First-principles data

compound & space group & case & method & enthalpy of formation [eV atom⁻¹] & experimental value \\
\hline
CsLiMgI4 & I222 & - & r2SCAN+rVV10 & -1.42 & - \\
CdBe3Te4 & I-42m & - & r2SCAN+rVV10 & -0.44 & - \\
Tl4GaCl5 & I4 & - & DFT-PBE & -0.98 & - \\
Na4CoO4 & P-421c & - & r2SCANh & -1.48 & - \\
ordered Ga$_{2}$Se$_{0.5}$S$_{2.5}$ & #1 & - & r2SCAN+rVV10 & -0.79 & - \\
UO$_{2}$F$_{2}$ & #166 & - & r2SCAN+D4 & -3.48 & formation enthalpy -1648.1 kJ/mol (298 K) \\
TaMn$_{4}$GaAl$_{2}$ & #139 & - & DFT (r2SCAN) & -0.21 & - \\
MgIr$_{5}$B$_{4}$ & #71 & - & DFT (r2SCAN) & -0.31 & - \\
HgPtSe2 & C2/m & - & r2SCAN+rVV10 & -0.30 & - \\
Cs$_{3}$Zn$_{4}$Sb$_{5}$O$_{18}$ & #150 & - & r2SCAN+rVV10 & -1.70 & - \\
Ba$_{2}$InTaO$_{6}$ & #225 & - & r2SCAN+U & -3.07 & - \\
ZrCl$_{3}$ & #2 & - & r2SCAN+rVV10 & -2.09 & ZrCl3 (trigonal, P-3m1): formation enthalpy -714.2 kJ/mol (298 K) \\
Sc$_{2}$Cl$_{3}$ & #12 & - & DFT (r2SCAN) & -2.01 & - \\
BaMnF$_{4}$ & #36 & - & r2SCAN+rVV10 & -3.58 & - \\
TlNiCl$_{3}$ & #194 & - & r2SCAN+rVV10 & -1.18 & - \\
D019 MoCo3 & P63/mmc & - & DFT-PBE & -0.06 & formation enthalpy -21.2 kJ/mol (298 K, solid-electrolyte emf data) \\
BaMn$_{2}$CmO$_{6}$ & #123 & - & r2SCAN+U & -2.68 & - \\
YbMgS$_{2}$ & #123 & - & DFT (r2SCAN) & -1.98 & - \\
Sc3Hg4C & R-3 & - & DFT (r2SCAN) & -0.29 & - \\
KIrTe2 & R-3m & - & DFT (r2SCAN) & -0.63 & - \\
LiGeIrO4 & Imma & - & DFT (r2SCAN) & -1.47 & - \\
BeGa2O4 & P21/m & no spin & r2SCAN+U & -2.37 & - \\
Ag$_{2}$CdO$_{4}$ & #2 & - & DFT (r2SCAN) & -0.32 & - \\
Li$_{2}$AlRhO$_{4}$ & #12 & - & DFT (r2SCAN) & -2.19 & - \\